* monoclinic CdSiPAs (space group Cc), point defect Hg<sub>Cd</sub>, site fraction 1/8: HSE calculated max. energy gap near E<sub>F</sub> 1.824 eV, calculated E<sub>LUMO</sub> − E<sub>HOMO</sub> 1.824 eV
* orthorhombic MgZn<sub>2</sub>O<sub>3</sub> (space group Amm2), point defect Ga<sub>Zn</sub> (site 3 of 4), site fraction 1/8: optB88-vdW calculated max. energy gap near E<sub>F</sub> 1.154 eV, calculated E<sub>LUMO</sub> − E<sub>HOMO</sub> 0.000 eV [measured: MgZn2O3 (alloy, P63mc): band gap 3.99 eV (film, optical transmission)]
* trigonal NaFeAlH<sub>6</sub> (space group P312), neutral point defect V<sub>Na</sub>, 72 atoms/cell: HSE calculated max. energy gap near E<sub>F</sub> 2.308 eV, calculated E<sub>LUMO</sub> − E<sub>HOMO</sub> 0.137 eV, total spin magnetic moment of the cell 1 Bohr magnetons, maximum local spin moment 0.197 Bohr magnetons
* rhombohedral MgV<sub>2</sub>ZrO<sub>6</sub> (space group R3), neutral point defect F<sub>i</sub>, 40 atoms/cell: HSEsol (remark: doubtful: the result may owe much to the strain of another method's geometry) calculated max. energy gap near E<sub>F</sub> 1.067 eV, calculated E<sub>LUMO</sub> − E<sub>HOMO</sub> 0.623 eV
* In3Ga2AlAs6 (space group Pm): HSE calculated max. energy gap near E<sub>F</sub> 0.651 eV, calculated E<sub>LUMO</sub> − E<sub>HOMO</sub> 0.651 eV
* NbOBr3 (space group P-421m), Cl substituting for Br (1-fold site), 1 in 24: M06-HF calculated max. energy gap near E<sub>F</sub> 8.906 eV, calculated E<sub>LUMO</sub> − E<sub>HOMO</sub> 8.906 eV
* cubic KAg<sub>3</sub>ZrSe<sub>4</sub> (space group P-43m), point defect Cd<sub>Ag</sub>, 8.33% Cd doping: HSE (remark: doubtful: the cells may be in different spin or electronic states, so their differences needn't come from the stated change) calculated max. energy gap near E<sub>F</sub> 1.533 eV
* orthorhombic lanthanum indium oxide (space group Pnma): HISS calculated max. energy gap near E<sub>F</sub> 5.218 eV, calculated E<sub>LUMO</sub> − E<sub>HOMO</sub> 5.218 eV
* alpha-cristobalite germanium(IV) oxide, point defect W<sub>Ge</sub>, site fraction 1/8: TPSS calculated max. energy gap near E<sub>F</sub> 3.401 eV, calculated E<sub>LUMO</sub> − E<sub>HOMO</sub> 0.000 eV [measured: undoped GeO2 (rutile, P42/mnm): band gap 4.68 eV]
* Ag2CdSnSSe3 (space group Cm), Te substituting for Se (site 2 of 2), 1 in 12: HISS+SOC (remark: doubtful) calculated max. energy gap near E<sub>F</sub> 1.023 eV
* CuGaSiSe4 (space group I-4): HSE calculated max. energy gap near E<sub>F</sub> 2.657 eV, calculated E<sub>LUMO</sub> − E<sub>HOMO</sub> 2.657 eV
* wurtzite cadmium monosulfide: evGW0@r2SCAN calculated max. energy gap near E<sub>F</sub> 2.115 eV, calculated E<sub>LUMO</sub> − E<sub>HOMO</sub> 2.115 eV [measured: band gap 2.41 eV]
* monoclinic Mg<sub>3</sub>Cd<sub>5</sub>S<sub>6</sub>Se<sub>2</sub> (space group Cm), neutral point defect V<sub>S</sub> (site 6 of 6), 32 atoms/cell: HSEsol calculated max. energy gap near E<sub>F</sub> 2.038 eV, calculated E<sub>LUMO</sub> − E<sub>HOMO</sub> 2.038 eV
* spinel cadmium indium oxide (space group Fd-3m), point defect Co<sub>In</sub>, 12.5% Co doping: HISS calculated max. energy gap near E<sub>F</sub> 3.631 eV, calculated E<sub>LUMO</sub> − E<sub>HOMO</sub> 3.631 eV
* orthorhombic KLaTi<sub>2</sub>O<sub>6</sub> (space group Amm2): GGA-PBEsol calculated max. energy gap near E<sub>F</sub> 1.881 eV, calculated E<sub>LUMO</sub> − E<sub>HOMO</sub> 1.881 eV
* triclinic RbGaBr<sub>6</sub> (space group P1), point defect S<sub>Br</sub> (site 3 of 6), site fraction 1/18: HSE (remark: doubtful) calculated max. energy gap near E<sub>F</sub> 1.992 eV
* tetragonal Al<sub>2</sub>S<sub>2</sub>Se (space group I4<sub>1</sub>md): HSE12 calculated max. energy gap near E<sub>F</sub> 4.189 eV, calculated E<sub>LUMO</sub> − E<sub>HOMO</sub> 4.189 eV
* PdSnSe3 (space group C2/m): HSE calculated max. energy gap near E<sub>F</sub> 1.446 eV, calculated E<sub>LUMO</sub> − E<sub>HOMO</sub> 1.446 eV
* In3AlAs2Sb2 (space group P1), neutral Sb vacancy (next to 1 Al and 3 In), 32-atom cell: HSE calculated max. energy gap near E<sub>F</sub> 0.239 eV, calculated E<sub>LUMO</sub> − E<sub>HOMO</sub> 0.239 eV, total spin magnetic moment of the cell 0.999 Bohr magnetons, maximum local spin moment 0.207 Bohr magnetons
* triclinic Ca<sub>2</sub>Ni<sub>2</sub>OF<sub>11</sub> (space group P1), pair in the far arrangement: HSE calculated max. energy gap near E<sub>F</sub> 3.119 eV, calculated E<sub>LUMO</sub> − E<sub>HOMO</sub> 3.119 eV, total spin magnetic moment of the cell 2 Bohr magnetons, maximum local spin moment 0.934 Bohr magnetons, energy of the pair relative to the two isolated defects 0.002 eV
* MoO3-II (space group P21/m), Se substituting for Mo, 25% Se: HSE calculated max. energy gap near E<sub>F</sub> 3.925 eV, calculated E<sub>LUMO</sub> − E<sub>HOMO</sub> 3.925 eV [measured: undoped MoO3 (Pnma): optical gap 3.05 eV (approximate)]
* K2NiF4-type Ca2SiO4 (space group I4/mmm), Pb substituting for Si, 1 in 5: HSE calculated max. energy gap near E<sub>F</sub> 4.984 eV, calculated E<sub>LUMO</sub> − E<sub>HOMO</sub> 4.984 eV
* monoclinic Ga<sub>6</sub>Al<sub>2</sub>P<sub>3</sub>As<sub>5</sub> (space group Pm): GW (G₀W₀@PBEsol) calculated max. energy gap near E<sub>F</sub> 1.657 eV, calculated E<sub>LUMO</sub> − E<sub>HOMO</sub> 1.657 eV
* tetragonal Y<sub>2</sub>MnSe<sub>4</sub> (space group I4<sub>1</sub>/amd), point defect I<sub>Se</sub>, site fraction 1/16: r²SCAN (remark: doubtful: the moment doesn't fit the electron count, so bands are partly filled on this k-mesh) calculated max. energy gap near E<sub>F</sub> 1.161 eV, calculated E<sub>LUMO</sub> − E<sub>HOMO</sub> 0.000 eV